DFT results

YGe2 in I41/amd was studied in PET-OMat-S (machine-learned potential), where its mean atomic volume equals 22.0 A^3/atom.

Zr2AgNi3In2 in P-4m2 (-3% uniaxial strain along [001]) was studied in PBEsol, where its mean atomic volume equals 16.0 A^3/atom.

FeNaK2Br6 in Fm-3m was studied in mBEEF (remark: not the ground state), where its calculated band gap equals 1.13 eV.

WNbSe2Te2 in P3m1 was studied in LDA (remark: doubtful: the average over energy may be far from the value at the Fermi level itself, and can even change the other way), where its density of states within about 0.4 eV of the Fermi energy equals 0.475 states/eV per atom.

Within HSE06, α-MoNiO4 is found to have a shortest Ni–X distance (X in the first shell) of 1.999 Å and a distance from Ni to its farthest first-shell neighbor of 2.111 Å.

FeNi3 in I4/mmm (cell parameters taken from Ni3Al) was studied in PBEsol, where its mean Fermi speed equals 2.407 10⁵ m/s, its spin polarization ratio near the Fermi energy equals -67.38 %, its isotropic shear modulus μ (Hill approximation) equals 91.07 GPa, its Young's modulus (Voigt–Reuss–Hill average) equals 235.7 GPa, its second-order elastic constant C11 equals 271.9 GPa and its second-order elastic constant C12 equals 117.5 GPa.

Within PBEsol, InAgSeTe in R3m (biaxial ε∥ = -2.4%, (0001) plane) is found to have a density of states within about 0.2 eV of the Fermi energy of 0.294 states/eV per atom, an E(ε) − E(0) of 8.778 meV per atom and an average in-plane normal stress (+ tensile, − compressive) of -1.773 GPa.

V2WS2Se4 in P3m1 ([11-20], [1-100] shear strain component = +1.5%) was studied in rev-vdW-DF2, where its density of states within about 0.2 eV of the Fermi energy equals 0.319 states/eV per atom, its spin polarization ratio near the Fermi energy equals -6.19 %, its largest atomic spin magnetic moment equals 0.804 μB, its E(ε) − E(0) equals 0.821 meV per atom and its shear stress equals 0.879 GPa.

Within HSE06, Pb2Cd2S3Se in R3m (on the lattice of Pb2Zn2S3Se) is found to have a calculated band gap of 1.00 eV.

Ca3In2O5Se in P4/mmm was studied in SevenNet-0 (machine-learned potential), where its softest optical mode frequency at q = 0 (negative if unstable) equals -184.4 cm⁻¹.

Within PET-OMAD-S (machine-learned potential), gamma-Ge3N4 in Fd-3m (-0.8% biaxial strain in the (110) plane) is found to have an E(ε) − E(0) of 2.065 meV per atom and an average in-plane normal stress (+ tensile, − compressive) of -4.240 GPa.

ScCuGa2 in Cmcm was studied in r2SCAN+SOC, where its calculated band gap equals 0.00 eV.

Within r2SCAN+rVV10, PbAs2S4 in R-3m is found to have a volumetric mass density of 5.285 g/cm^3, a mean NN distance of 2.623 Å, an a of 3.744 Å, a c of 37.68 Å and a mean As-site bond distance (CN = 6) of 2.610 Å. Experimentally, PbAs2S4 (sartorite, P21/c) has a density of 5.05 g/cm³ (calculated from X-ray cell).

Within TASK, Mg3S2Se in P-4m2 is found to have a calculated direct gap Eg,dir of 5.107 eV.

Cd2Co2Ir2ZrHf in P-4m2 (cell parameters taken from HfZrIr2Co2In2) was studied in PBEsol, where its mean NN distance equals 2.744 Å and its mean Cd-site bond distance (CN = 8) equals 2.748 Å.

Within PET-OMat-S (machine-learned potential), SnNiLa in P63/mmc is found to have a softest optical mode frequency at q = 0 (negative if unstable) of -31.01 cm⁻¹.

BaTeCl6 in C2 was studied in WC (remark: doubtful), where its E_form equals -1.54 eV per atom.

Within r²SCAN, Ga3Al2P4Sb in Cm is found to have an E_form of -0.50 eV per atom.

Zn3HfRh8 in P3m1 was studied in BEEF-vdW, where its mean atomic volume equals 15.9 A^3/atom.

In2Se in P-3m1 was studied in MACE-MPA-0 (machine-learned potential), where its second-order elastic constant C44 equals 21.84 GPa, its polycrystalline Poisson's ratio ν (Hill average) equals 0.243, its longitudinal sound speed in the polycrystalline material equals 2.559 km/s, its aggregate shear-wave velocity VS equals 1.492 km/s and its Debye temperature from elastic constants equals 161.1 K.

Within r²SCAN, Ni3Co3Ru in R3m (+2.25% biaxial (0001) strain at constant perpendicular cell length) is found to have a spin polarization ratio near the Fermi energy of -57.05 %, a largest atomic spin magnetic moment of 2.047 μB, an E(ε) − E(0) of 16.94 meV per atom and an average in-plane normal stress (+ tensile, − compressive) of 10.17 GPa.

Within HSE06, ZnNiCo2Sc4 in R-3m is found to have a second-order elastic constant C33 of 195.5 GPa, a second-order elastic constant C44 of 50.18 GPa, a polycrystalline Poisson's ratio ν (Hill average) of 0.295, a longitudinal sound speed in the polycrystalline material of 5.777 km/s, an aggregate shear-wave velocity VS of 3.115 km/s and a Debye temperature from elastic constants of 411.2 K.

Within r²SCAN, CoNiScGe in F-43m (under 15 GPa) is found to have a calculated band gap of 0.00 eV.

Mn6ZnSiN2 in P4/mmm was studied in MACE-MPA-0 (machine-learned potential), where its E_form equals -0.36 eV per atom.

Zn3Cd4S6Se in R3m was studied in PBEsol, where its directionally averaged hole effective mass (harmonic mean) equals 0.389 m₀.

Within PBEsol, WTiRb2N4 in I-4 (biaxial ε∥ = -1%, (001) plane) is found to have an electron effective mass of 0.58 m₀.

Bi2Al2Ca in P63/mmc was studied in r²SCAN, where its bulk modulus B0 equals 43 GPa.

SiH8 in I-4m2 (under 1 GPa) was studied in MS1, where its directionally averaged hole effective mass (harmonic mean) equals 2.657 m₀.

Within rVV10, C5H16N2O10P2 in P-1 (under 2 GPa) is found to have a mean atomic volume of 8.2 A^3/atom. Experiment gives C5H16N2O10P2 (P-1) at ambient pressure a volume of 8.76 Å³/atom (193 K, diffraction).

Zr2Pr2O5S2 in I4/mmm (biaxial ε∥ = -1.5%, (001) plane) was studied in PET-OMat-S (machine-learned potential), where its E(ε) − E(0) equals 4.841 meV per atom and its average in-plane normal stress (+ tensile, − compressive) equals -2.903 GPa.

Within HISS, Ni3Co4Pt in Pmm2 (biaxial ε∥ = -1%, (010) plane) (remark: doubtful: the cells may be in different spin or electronic states, so their differences needn't come from the stated change) is found to have a total magnetic moment per atom of 1.32 Bohr magnetons per atom.

AgBiSe2 in P-421m was studied in PET-OMat-S+D3(BJ) (machine-learned potential), where its mean atomic volume equals 25.8 A^3/atom. When AgBiSe2 (R-3m) is measured, the volume is 24.77 Å³/atom (diffraction).